[PBE] Ni4InSb (P-6m2, no. 187), neutral In-on-Sb antisite, relative to the pure elements, supercell of 36 atoms: defect formation energy = 0.2 eV
[r2SCAN+rVV10] Mo4SSe7 (Cm, no. 8): computed Eg^dir = 1.473 eV
[PBE] AlGaP2 (P-4m2, no. 115): volume = 21 Å³ per atom
[r²SCAN] B1 HfN, neutral Hf vacancy defect, simulation box of 32 atoms: near-Fermi-level density of states (DOS, window half-width ≈ 0.4 eV) = 0.271 states/eV per atom
[rigid-ion Morse (force field)] MgSiO3 (C2/m, no. 12): volume = 10 Å³ per atom [measured: MgSiO3 (Pbca): volume = 10.39 Å³/atom (diffraction)]
[PBE] InGaAl2N4(11-20) slab (P3m1, no. 156), 4.8 Å thick: electron affinity (EA) = 4.2 eV
[PBEsol] FeW3Co2Ni2 (Cmm2): near-Fermi-level density of states (DOS, window half-width ≈ 0.4 eV) = 0.893 states/eV per atom, spin polarisation in the vicinity of the Fermi level = 0.08 %, largest local spin magnetic moment μ_spin = 1.871 Bohr magnetons, mixing energy relative to W2CoNi and Fe2CoNi in the Pmmm structure = 6.415 meV atom⁻¹
[LDA] GeSi7 (R3m), neutral Si vacancy (site 6 of 7), 32-atom cell, Ge-rich (remark: doubtful: it includes the strain energy of another functional's geometry): defect formation energy = 3.3 eV
[PBEsol] V2CrFe(110) slab (P4/mmm, no. 123), 4.0 Å thick (remark: doubtful): workfunction = 4.7 eV
[LDA] PdTeSe (P3m1), neutral Pd vacancy, 27-atom cell, from the pure elements: defect formation energy = 1.6 eV
[r²SCAN] MoSi3C4 (P3m1, no. 156), neutral C vacancy defect (site 1 of 4), simulation box of 32 atoms: average outward relaxation of the first-neighbor shell around the defect = -0.127 angstrom, largest displacement magnitude among host-lattice atoms = 0.194 angstrom
[PET-OMat-S (machine-learned potential)] LiAg3O2 (Ibam, no. 72), neutral Li vacancy defect, relative to the pure elements, supercell of 24 atoms: defect formation energy = 3.2 eV
[PBE] LiFe2ZnAs2 (P4mm, no. 99), Li-site Ni, 1 out of 4: energy of substitution = 1.1 eV
[PBE] In3GaAl2As6 (P3m1, no. 156), neutral Al vacancy defect (site 2 of 2), relative to the pure elements, supercell of 36 atoms (remark: doubtful: it includes the strain energy of another functional's geometry): defect formation energy = 2.6 eV
[PBE] Al6As2PSb3 (P31m): volume = 26 Å³ per atom
[revTPSS] WSSe, Br substituting for S in a sheet, 1 in 12 (remark: doubtful: it includes the strain energy of another functional's geometry): energy of substitution = 2.0 eV
[MACE-MPA-0 (machine-learned potential)] In2ScGaO6 (R3): Hill-averaged shear modulus GH = 70.48 GPa, isotropic Young's modulus in the Voigt–Reuss–Hill (VRH) scheme = 184.9 GPa, maximum phonon frequency at Γ (simulation cell) = 612.4 cm-1, mixing energy relative to InScO3 and InGaO3 in the R3c structure = 8.342 meV atom⁻¹, Poisson's ratio νH in the Hill approximation = 0.312, speed of sound (longitudinal, polycrystalline) = 6.510 km s⁻¹
[r²SCAN] Na3BiO4 (P2/c, no. 13), Bi-site Ge, 1 out of 4: computed largest Eg near the Fermi energy = 2.120 eV, computed ε(lowest unoccupied) − ε(highest occupied) = 1.002 eV [measured: undoped Na3BiO4 (monoclinic, P2/c): band gap = 2.61 eV (powder)]
[r²SCAN] TiTaSi4, (110)-oriented slab, approximately 8 Å thick, indexed in the unit cell of the ordered structure: near-Fermi-level density of states (DOS, window half-width ≈ 0.2 eV) = 0.489 states/eV per atom
[PBEsol] ThTc2Si2 (I4/mmm), under +1.6% of biaxial strain in the (001) plane (on the ordered crystal's own axes): unit-cell parameter a = 4.259 angstrom, lattice constant c = 9.627 angstrom
[LDA] face-centered cubic Pd(111) slab, 9.0 Å thick: workfunction = 5.7 eV [measured: work function = 5.68 eV (single crystal, (111) face, photoelectron threshold yield in ultrahigh vacuum)]
[MACE-MPA-0 (machine-learned potential)] ScBi2AlO6 (R3, no. 146): bulk modulus B = 94 GPa
[PET-OMat-S (machine-learned potential)] MgZn3O4 (Amm2), (010) surface, 11.9 Å film: surface formation energy = 2.5 J/m2
[PBEsol] Ga4AlAs5 (R3m, no. 160), neutral Ga vacancy defect (site 3 of 4), simulation box of 30 atoms (remark: doubtful): total spin moment per cell = 0.333 Bohr magnetons, largest local spin magnetic moment μ_spin = 0.049 Bohr magnetons